HfZrTi2Ni4Ge4 [Pm], +2.25% shear strain between [010] and [001] by hybrid DFT (HSE06) → calculated minimum direct band gap 0.740 eV, energy difference ΔE with respect to the unstrained lattice 2.305 meV per atom, tangential stress 2.100 GPa
GaAlP2 [P-4m2], -0.8% biaxial strain in the (110) plane by GFN1-xTB (tight binding) → volume 21.8 A^3/atom
Ni2PtAg3Bi6 [R-3], +0.5% biaxial strain in the (0001) plane by PET-OMAD-S (machine-learned potential) → energy difference ΔE with respect to the unstrained lattice 0.378 meV per atom, average in-plane normal stress (+ tensile, − compressive) 0.534 GPa
chalcopyrite AISe by hybrid DFT (HSE06) → calculated minimum direct band gap 0.953 eV [experiment: band gap 1.24 eV (chalcopyrite, 300 K)]
KLiO [Cmce] by G0W0+BSE → refractive index at λ = 589 nm from the Bethe–Salpeter equation 1.833
CoPt8 [I4/mmm], at 5 GPa by MEAM (force field) (remark: without LO-TO splitting) → highest-frequency Γ mode without LO–TO splitting 193 1/cm
PoAlGaO4 [I-4m2] by PET-MAD-S 1.6 (machine-learned potential) (remark: without LO-TO splitting) → highest-frequency Γ mode without LO–TO splitting 820 1/cm
ordered Cd0.5Hg0.5S [P3m1], -1.2% biaxial strain in the (0001) plane by DFT-PBEsol (remark: without LO-TO splitting) → highest-frequency Γ mode without LO–TO splitting 297 1/cm
In3Al2GaSb6 [P31m], +1.5% biaxial strain in the (0001) plane, other dimensions held by DFT-PBEsol → lowest Γ-point phonon frequency excluding acoustic modes (imaginary reported as negative) 35.06 1/cm
MgFe2SiP [I4mm], on the lattice of CdFe2SiP by DFT (r2SCAN) (remark: without LO-TO splitting) → highest-frequency Γ mode without LO–TO splitting 444 1/cm
CrFe2ScN [P4/mmm], on the lattice of MoFe2ScN by PBEsol+DMFT → largest lasting magnetic moment of any d shell in the paramagnetic regime 2.560 μ_B, instantaneous d-shell moment (maximum over sites) 3.079 μ_B
Li2SiSe3 [Imm2] by DFT (LDA) → volume 21.6 A^3/atom
Ti2CoRuPt2Al2 [C222] by DFT (r2SCAN) → ρ 10.24 g/cm^3, mean distance to the closest neighbouring atom 2.640 angstrom, unit cell dimension a 5.906 angstrom, lattice constant b 6.512 angstrom, length of lattice vector c 5.900 angstrom, average distance d_avg from Co to the 12 nearest atoms 2.745 angstrom
ScCuSe2 [P-3m1] by DFT-PBEsol → volume 18.5 A^3/atom
Nd3SiN [Pm-3m] by HISS (remark: doubtful: the cells may be in different spin or electronic states, so their differences needn't come from the stated change) → electronic DOS in a window of about ±0.2 eV centered on the Fermi energy 0.470 states/eV per atom, spin polarization near EF 15.29 %, largest on-site spin moment 3.025 μ_B
potassium metaniobate [Amm2], +3.38% shear strain between [001] and [100] by PET-MAD-S 1.6 (machine-learned potential) → energy difference ΔE with respect to the unstrained lattice 3.107 meV per atom, tangential stress 2.491 GPa
Ga3AlN2P2 [P3m1], -0.75% uniaxial strain along [11-20] by DFT-PBEsol (remark: doubtful) → dimensionless electron–phonon coupling λel-ph 0.171, electron MFP at room temperature 24.16 nm
ordered Cs0.5RbK0.5S [P-4m2] by DFT (r2SCAN) → reciprocal of the direction-averaged inverse hole effective mass 2.486 m0, highest phonon frequency at q = 0 for the cell used in the calculation 180.8 1/cm, enthalpy of mixing ΔH_mix from the P-4m2 end members Rb3KS2 and Cs3KS2 2.424 meV per atom
MgY2S3 [P-3m1] by DFT (r2SCAN) → E_f -2.07 eV/atom
cubic calcium metagermanate perovskite by MACE-MPA-0 (machine-learned potential) → volume 10.9 A^3/atom [experiment: CaGeO3 (Pnma): volume 10.32 Å³/atom (diffraction)]
Sr2AuO2F [R-3m] by LAK → calculated Eg 3.05 eV
ordered Hg0.2Zn0.8S0.2Te0.8 [I-4] by MACE-MPA-0 (machine-learned potential) → volume 28.8 A^3/atom
SrMgAg5 [I-4m2] by DFT (r2SCAN) → lowest Γ-point phonon frequency excluding acoustic modes (imaginary reported as negative) 64.96 1/cm
BiNbO4 [C2] by DFT (r2SCAN) (remark: doubtful: two programs disagree under PBEsol) → volume 15.5 A^3/atom [experiment: BiNbO4 (P-1): volume 13.55 Å³/atom (diffraction)]
Sr2ZnPAs [Cmc21] by DFT (r2SCAN) → unit cell dimension a 4.255 angstrom, lattice constant b 16.22 angstrom, length of lattice vector c 7.610 angstrom, ρ 4.383 g/cm^3, mean distance to the closest neighbouring atom 2.727 angstrom
Ba3SiO [Imma], at 1.5 GPa by DFT-PBEsol → volume 28.6 A^3/atom
ordered CdS0.2Se0.2Te0.6 [R3m], -0.8% uniaxial strain along [0001] by DFT-PBEsol → lowest Γ-point phonon frequency excluding acoustic modes (imaginary reported as negative) 20.50 1/cm
GeBi2Te4 [R-3m], -0.5% uniaxial strain along [0001] by rVV10 (remark: without LO-TO splitting) → highest-frequency Γ mode without LO–TO splitting 140 1/cm [experiment: unstrained GeBi2Te4 (R-3m): highest zone-centre phonon 152 cm⁻¹ (single crystal, 300 K, Raman scattering)]
ordered Al0.6In0.4As [Imm2] by DFT-PBEsol (remark: without LO-TO splitting) → highest-frequency Γ mode without LO–TO splitting 350 1/cm
monoclinic Ba2BiSbO6, +1% uniaxial strain along [100] by rVV10 → volume 16.4 A^3/atom [experiment: unstrained Ba2BiSbO6 (C2/m): volume 15.54 Å³/atom (diffraction)]
8H-SiC [P63mc] by DD-RSH-CAM → calculated minimum direct band gap 4.205 eV [experiment: SiC (3C, F-43m): smallest direct gap 5.8 eV (X5v-X1c critical point transition, assigned with band calculation, reflectivity)]
In4Al3As2Sb5 [R3m], +1% uniaxial strain along [0001] by DFT (r2SCAN) → volume 30.9 A^3/atom